Simulation summary

With DFT-PBE, we obtain for CdZnSnO4 in Pmma (+1.6% biaxial strain in the (001) plane) a lattice constant a of 6.368 Å, a lattice constant b of 3.359 Å, a lattice constant c of 8.909 Å, a density of 6.282 g/cm³, a mean distance to the nearest neighbour of 2.069 Å and a shortest distance from Sn to its first shell of neighbours of 2.003 Å. With PBE+SOC, we obtain for Pd2SeTe in P-6m2 (+2% biaxial strain in the (0001) plane, other dimensions held) a density of states within about 0.2 eV of the Fermi level of 0.590 states/eV per atom. Calculations on SnGeTe2 in Cm with HSE06@PBE yield a calculated smallest direct gap of 0.457 eV. With optB86b-vdW+U, we obtain for manganese aluminum oxide spinel in Fd-3m (remark: not the ground state) a net moment of 0.71 μB per atom. With DFT-PBE, we obtain for titanium orthosilicate (TiSiO4) in C2 (+1% biaxial strain in the (100) plane) a volume of 19.2 Å³ per atom. Calculations on ordered In0.6Al0.4P in R3m with GFN1-xTB (tight binding) yield a volume of 24.3 Å³ per atom. With DFT-PBEsol, we obtain for ordered Mg0.75Zn0.25O in Cmmm an energy of formation of -2.43 eV per atom. Calculations on ordered Mg0.2Cd0.8O in Cm (+2% uniaxial strain along [010], other dimensions held) with HSE03 (remark: doubtful: it includes the strain energy of another functional's geometry) yield an energy relative to the unstrained cell of 0.492 meV/atom. With DFT-r2SCAN, we obtain for YSc4N5 in C2/m (+1% biaxial strain in the (001) plane) a volume of 12.3 Å³ per atom. With MACE-MPA-0 (machine-learned potential), we obtain for stannic oxide (SnO2) in P42/nmc a volume of 11.8 Å³ per atom. As measured, SnO2 (P42/mnm) has a volume of 11.91 Å³/atom (diffraction). With DFT (LDA), we obtain for Ga3P2As in Cc (-2% biaxial strain in the (001) plane) a calculated band gap of 1.17 eV. With DFT-PBE, we obtain for ordered PbTe0.5S0.5 in R-3m (+2% uniaxial strain along [11-20]) an energy relative to the unstrained cell of 2.031 meV/atom and a uniaxial stress, positive in tension of 1.037 GPa.